formula	symmetry	lab value	method	remark	net magnetic moment [μB/atom]
LiCo6Ge2Si2P2	P6/mmm, no. 191	-	DFT-PBE	-	0.00
sodium magnesium trifluoride	P4/mbm, no. 127	-	DFT-r2SCAN	-	0.00
RbAg2NbS4	P-1, no. 2	-	DFT-r2SCAN	-	0.00
Y2ScB6	P6/mmm, no. 191	-	DFT-PBE	-	0.00
Na2Ba2Te3	R-3m, no. 166	-	DFT-PBE	-	0.00
NaZr4S8	F-43m, no. 216	-	DFT-PBE	-	0.00
RbLaF4	I4_1/amd, no. 141	-	DFT-PBEsol	-	0.00
CsKH2	P4/nmm, no. 129	-	r2SCAN+rVV10	-	0.00
Sr2ScGaO5	Ima2, no. 46	-	DFT-PBE	-	0.00
B2C	P4/mbm, no. 127	-	DFT-HSE06	-	0.00
HfMo3Re3	P-6m2, no. 187	-	r2SCAN+rVV10	-	0.00
Fe9Co3Ni4	Pm-3m	-	DFT-r2SCAN	-	2.22
hexagonal dinickel phosphide	-	-	DFT-PBE	-	0.00
KMgMoF6	Pmma, no. 51	-	DFT-r2SCAN	-	0.00
Cs2CoO2	C2/c, no. 15	-	DFT-r2SCAN	-	0.00
Mg2MnPCl3	P3m1	-	DFT-r2SCAN	-	0.00
Ag2AuCl4	P-1	-	r2SCAN+rVV10	the magnetic order is undecided	0.00
ScMgMn2Ni8	P-4m2, no. 115	-	DFT-r2SCAN	-	1.00
Li2Mn4CdAs4	Pmm2, no. 25	-	DFT-r2SCAN	-	0.00
LuHBr2	Immm	-	r2SCAN+rVV10	-	0.00
Rb3AgSe2	R-3c, no. 167	-	DFT-r2SCAN	-	0.00
Li3MnCl6	C2, no. 5	-	r2SCAN+U	-	0.40
SrCdO2	Pmmn	-	DFT-HSE06	-	0.00
Li2Cr3RuO8	P4332	-	r2SCAN+U	the magnetic order is undecided	0.43
YMnO3	R3	YMnO3 (hexagonal, P63cm): saturation moment per atom = 0.04 μB (in a saturating field, average per Mn over oxygen-deficient strained film on Al2O3 with coexisting ferromagnetic and antiferromagnetic regions, SQUID magnetometry)	r2SCAN+U	-	0.80
CsAuC2	P4/mmm, no. 123	-	r2SCAN+rVV10	-	0.00
MnCoGa2	I4/mmm, no. 139	MnCoGa2 (Fm-3m): saturation moment per atom = 0.335 μB (5 K, magnetometry)	DFT-PBE	-	0.00
V9O8F2	R-3m, no. 166	-	r2SCAN+rVV10	-	0.16
diarsenic trioxide	P-1, no. 2	-	r2SCAN+D4	-	0.00
KNi2S3	R-3m, no. 166	-	DFT-PBE	-	0.00
MgCu3Au6	P4/mmm, no. 123	-	DFT-r2SCAN	-	0.00
RbLuBr4	P2/c, no. 13	-	DFT-PBE	-	0.00